Q: What does HSE06+D3(BJ) give for Sb₄Se₄ICl₃ (Cm, #8)?
A: The ΔEf is -0.52 eV per atom.

Q: What does RPA@r2SCAN give for aluminum tetraoxycarbide (I-4, #82)?
A: The ΔEf is -2.52 eV per atom.
As measured, Al4CO4 (Cmc21) has a formation enthalpy of -2303 kJ/mol (powder, 298.15 K, vapour pressure measurements).

Task: estimate the GGA-PBEsol result for Ga₄Zn₂Ca (I4/mmm, #139).
Answer: ΔEf -0.21 eV per atom

Task: estimate the DFT-LDA result for Ga₃PSb₂ (P3m1, #156).
Answer: ΔEf -0.14 eV per atom